Calculated properties

* 2H-BaNiO3 [P63/mmc]: HSE06 a-axis lattice constant 5.644 Å, lattice constant c 4.778 Å, density 6.149 g/cm³, average nearest-neighbour interatomic distance 2.053 Å, minimum first-shell distance around Ni 1.859 Å, largest Ni–ligand distance in the first coordination shell 1.859 Å; vs observed: a = 5.629, c = 4.811 Å (2H-BaNiO3 type)
* Ba3In2Ge4 [C2/m]: r2SCAN a-axis lattice constant 13.37 Å, b 4.454 Å, lattice constant c 9.475 Å, density 5.875 g/cm³, average nearest-neighbour interatomic distance 2.908 Å, conventional unit cell angle β 110.9 degrees
* Ti2CuAl [Pmmm], +3% biaxial strain in the (001) plane: r2SCAN a-axis lattice constant 2.956 Å, b 4.061 Å, lattice constant c 10.40 Å, density 4.955 g/cm³, average nearest-neighbour interatomic distance 2.542 Å, minimum first-shell distance around Al 2.554 Å
* Y9Al3SO2 [P-3m1]: r2SCAN a-axis lattice constant 6.859 Å, lattice constant c 8.403 Å, density 4.584 g/cm³, average nearest-neighbour interatomic distance 2.590 Å, minimum first-shell distance around Al 3.408 Å, largest Al–ligand distance in the first coordination shell 3.456 Å
* AsNS2F6 [C2/m]: HSE06+D3 a-axis lattice constant 9.513 Å, lattice constant c 5.251 Å, density 2.697 g/cm³, average nearest-neighbour interatomic distance 1.661 Å, conventional unit cell angle β 91.01 degrees; vs observed: a = 9.554, b = 6.597, c = 5.302 Å (single crystal, 293 K, single-crystal X-ray diffraction, on the paper's own axes), density = 2.66 g/cm³ (monoclinic, single crystal, 293 K, X-ray density, X-ray diffraction)
* YCuSi [P4/nmm], P = 1.5 GPa: r2SCAN a-axis lattice constant 4.066 Å, lattice constant c 6.557 Å, density 5.531 g/cm³, average nearest-neighbour interatomic distance 2.628 Å, minimum first-shell distance around Si 2.488 Å, largest Si–ligand distance in the first coordination shell 2.488 Å
* In2Ga2STe5 [Cm]: r2SCAN a-axis lattice constant 14.12 Å, b 4.204 Å, lattice constant c 12.25 Å, density 5.233 g/cm³, average nearest-neighbour interatomic distance 2.603 Å, conventional unit cell angle β 114.9 degrees
* ordered In0.25Al0.75P [Amm2], -2% (100) biaxial strain: PBEsol a-axis lattice constant 3.997 Å, b 7.722 Å, lattice constant c 10.91 Å, density 3.153 g/cm³, average nearest-neighbour interatomic distance 2.359 Å, minimum first-shell distance around P 2.321 Å
* H2MnO2 [C2/m]: rev-vdW-DF2 a-axis lattice constant 5.722 Å, b 3.317 Å, lattice constant c 4.626 Å, density 3.365 g/cm³, average nearest-neighbour interatomic distance 1.222 Å, conventional unit cell angle β 90.22 degrees; vs observed: H2MnO2 (P-3m1): density = 3.258 g/cm³
* rock-salt indium(III) arsenide: r2SCAN a-axis lattice constant 5.686 Å, density 6.854 g/cm³, average nearest-neighbour interatomic distance 2.843 Å, minimum first-shell distance around As 2.843 Å, largest As–ligand distance in the first coordination shell 2.843 Å; vs observed: InAs (F-43m): density = 5.67 g/cm³
* C2H6Cl5TaTe [Cmc2_1]: HSE06+D3 a-axis lattice constant 8.265 Å, b 12.27 Å, lattice constant c 10.95 Å, density 3.085 g/cm³, average nearest-neighbour interatomic distance 1.647 Å, minimum first-shell distance around Te 2.122 Å; vs observed: a = 8.023 Å (single crystal, 100 K, single-crystal X-ray diffraction, on the paper's own axes)
* Ag5PO4F2 [Amm2], -3% strain applied along the [100] axis: HSE06 a-axis lattice constant 6.605 Å, b 9.335 Å, lattice constant c 5.671 Å, density 6.386 g/cm³, average nearest-neighbour interatomic distance 1.988 Å, minimum first-shell distance around F 2.316 Å
* RhAuCu4 [Pmmm], +1.5% (001) biaxial strain: r2SCAN a-axis lattice constant 2.804 Å, b 3.441 Å, lattice constant c 8.160 Å, density 11.68 g/cm³, average nearest-neighbour interatomic distance 2.579 Å, minimum first-shell distance around Au 2.670 Å
* Ta3Co5 [Cmmm], -3.6% strain applied along the [010] axis: r2SCAN a-axis lattice constant 6.992 Å, b 7.514 Å, lattice constant c 3.890 Å, density 13.61 g/cm³, average nearest-neighbour interatomic distance 2.510 Å, minimum first-shell distance around Co 2.483 Å
* Xe [P63/mmc], at 1.5 GPa: HSE06+D3 a-axis lattice constant 4.170 Å, lattice constant c 6.820 Å, density 4.246 g/cm³, average nearest-neighbour interatomic distance 4.170 Å; vs observed: Xe (solid, Fm-3m) at ambient pressure: density = 3.6 g/cm³
* Hf3SSeTe4 [P3m1], P = 4 GPa: r2SCAN+D3(BJ) a-axis lattice constant 3.772 Å, lattice constant c 18.66 Å, density 8.357 g/cm³, average nearest-neighbour interatomic distance 2.723 Å, minimum first-shell distance around S 2.525 Å, largest S–ligand distance in the first coordination shell 2.525 Å
* ZrTaC2 [P-3m1]: r2SCAN a-axis lattice constant 3.238 Å, lattice constant c 15.88 Å, density 10.23 g/cm³, average nearest-neighbour interatomic distance 2.274 Å
* V4ZnAlC2 [P-6m2]: r2SCAN a-axis lattice constant 2.897 Å, lattice constant c 13.04 Å, density 5.609 g/cm³, average nearest-neighbour interatomic distance 2.182 Å, minimum first-shell distance around Al 2.735 Å, largest Al–ligand distance in the first coordination shell 2.897 Å
* thortveitite-type scandium pyrogermanate [C2/m], P = 3 GPa: HSE06 a-axis lattice constant 6.524 Å, b 8.654 Å, lattice constant c 4.894 Å, density 4.274 g/cm³, average nearest-neighbour interatomic distance 1.795 Å, minimum first-shell distance around Sc 2.065 Å
* Mg2CuGaSe4 [I-4], at 2 GPa: HSE06 a-axis lattice constant 5.723 Å, lattice constant c 11.43 Å, density 4.418 g/cm³, average nearest-neighbour interatomic distance 2.442 Å, minimum first-shell distance around Mg 2.533 Å, largest Mg–ligand distance in the first coordination shell 2.551 Å
* CaGa2Se2Te2 [Cccm], +3.6% (001) biaxial strain: HSE06 a-axis lattice constant 6.793 Å, b 11.33 Å, lattice constant c 11.07 Å, density 4.622 g/cm³, average nearest-neighbour interatomic distance 2.632 Å, minimum first-shell distance around Se 2.456 Å
* WPd3Cu2 [P4/mmm], +2% (001) biaxial strain: r2SCAN a-axis lattice constant 2.830 Å, lattice constant c 10.45 Å, density 12.50 g/cm³, average nearest-neighbour interatomic distance 2.628 Å, minimum first-shell distance around Pd 2.583 Å, largest Pd–ligand distance in the first coordination shell 2.830 Å
* Ru3Co2Al5 [R-3m]: r2SCAN a-axis lattice constant 4.137 Å, lattice constant c 25.37 Å, density 7.366 g/cm³, average nearest-neighbour interatomic distance 2.512 Å, minimum first-shell distance around Co 2.507 Å, largest Co–ligand distance in the first coordination shell 2.561 Å
* AgGe2Te3 [C2/m], chemically ordered, Immm: r2SCAN a-axis lattice constant 7.175 Å, b 12.56 Å, lattice constant c 4.177 Å, density 6.882 g/cm³, average nearest-neighbour interatomic distance 2.910 Å